HfZr3O [Pm-3m]; HSE06; cell volume per atom 19 A^3/atom
Ti4CuZn [P4/mmm]; MACE-MPA-0 (machine-learned potential); cell volume per atom 16 A^3/atom
Zr2Br3ClI4 [P1]; rev-vdW-DF2; cell volume per atom 36 A^3/atom
Cs2Rb2HgBi2 [R-3m]; SevenNet-0 (machine-learned potential); cell volume per atom 59 A^3/atom
NbW3Ni4Ge4 [Pm]; PBEsol; cell volume per atom 13 A^3/atom
Rb2CuAuIBr5 [Fmm2]; r2SCAN; cell volume per atom 33 A^3/atom
Ga4P3Sb [Cm]; r2SCAN; cell volume per atom 22 A^3/atom
CsK3Hf4Te8 [R3m]; BEEF-vdW; cell volume per atom 33 A^3/atom
Cs2TcBr4I2 [I4/mmm]; PET-OMat-S (machine-learned potential); cell volume per atom 41 A^3/atom
KFeO3 [R-3m]; PET-OMat-S (machine-learned potential); cell volume per atom 14 A^3/atom
NbMoIr4Al2 [P4/mmm]; PBEsol; cell volume per atom 14 A^3/atom
Rb2KRhCl6 [P-3m1]; r²SCAN+rVV10+SOC; cell volume per atom 31 A^3/atom
Co2IrCu3Al3 [Fmm2]; PBEsol; cell volume per atom 12 A^3/atom
Ni2SnSb [Pbcm]; PET-OMat-S (machine-learned potential); cell volume per atom 17 A^3/atom
Au2AsPO8 [P-4]; WC; cell volume per atom 13 A^3/atom
TaVMo [P4/nmm]; MACE-MPA-0 (machine-learned potential); cell volume per atom 16 A^3/atom
Zr3S2 [Fmmm]; r2SCAN; cell volume per atom 19 A^3/atom
Zr4Ag4Si5Ge3 [I-42m]; r2SCAN; cell volume per atom 17 A^3/atom
CuAg4Al4 [I4/mmm]; PBEsol; cell volume per atom 16 A^3/atom
Pd6AuZn2 [Fmmm]; PBEsol; cell volume per atom 14 A^3/atom
rutile HfO2; LDA; cell volume per atom 12 A^3/atom [expt.: HfO2 (P21/c): volume = 11.53 Å³/atom (diffraction)]
MgZnSe2 [I-42d]; PBEsol; cell volume per atom 24 A^3/atom
Mg2RuSn [P63/mmc]; MACE-MPA-0 (machine-learned potential); cell volume per atom 20 A^3/atom
LiSnAs [R-3m]; PET-OMat-S (machine-learned potential); cell volume per atom 23 A^3/atom
Co3Cu4 [I4mm]; r2SCAN; cell volume per atom 11 A^3/atom
KNaLiNiO2 [I-4m2]; HISS; cell volume per atom 15 A^3/atom
Mo2WMn6Si3 [C2/m]; r2SCAN; cell volume per atom 12 A^3/atom
FrCsMn2Br6 [P-6m2]; LDA+U (remark: not the ground state); cell volume per atom 30 A^3/atom
Y2PdAg [P4/mmm]; r²SCAN+rVV10; cell volume per atom 22 A^3/atom
Ta5Sb4 [I4/m]; PBEsol; cell volume per atom 20 A^3/atom [expt.: volume = 20.62 Å³/atom (293 K, diffraction)]
Ba3In2Ge2 [Immm]; r2SCAN; cell volume per atom 35 A^3/atom
Cs4Co2SeS3F2 [Cm]; PBEsol; cell volume per atom 22 A^3/atom